DFT results

We ran HSE on orthorhombic ZnGeN2 (Pna21) and found that its computed band gap is 3.26 eV. Measurements on it find a band gap of 3.4 eV (photoluminescence).

We ran r²SCAN+D3(BJ) on TiPt2SSe5 (P3m1) and found that its length of lattice vector a is 3.639 angstrom, its unit-cell parameter c is 16.65 angstrom, its ρ_calc is 7.524 g cm⁻³, its average nearest-neighbour interatomic distance is 2.502 angstrom, its minimum first-shell distance around Pt is 2.420 angstrom and its longest Pt bond length in the first coordination shell is 2.496 angstrom.

When Y2CS (R-3m) is calculated with r²SCAN, the E_form is -1.60 eV/atom.

When AlN (+4.5% [1-100]/[11-20] shear strain) is calculated with PET-OMAD-S (machine-learned potential), the E_strain is 7.845 meV atom⁻¹ and the shearing stress is 5.274 GPa.

When B11 TiAg (P4/nmm) is calculated with OFR2, the E_form is -0.07 eV/atom. Measurements on TiAg (P4/nmm) find a formation enthalpy of -3.199 kJ/mol (powder, direct synthesis calorimetry).

When FePb2C6As6 (P-31m) is calculated with HISS, the computed band gap is 0.00 eV.

We ran GGA-PBEsol on YPd (Cmcm) and found that its speed of sound (shear waves, polycrystal) is 2.001 km/s and its Debye temperature from elastic constants is 240.6 K.

When Mg2ZnS2Se (Cmc21) is calculated with HSE, the computed minimum direct energy gap is 3.850 eV.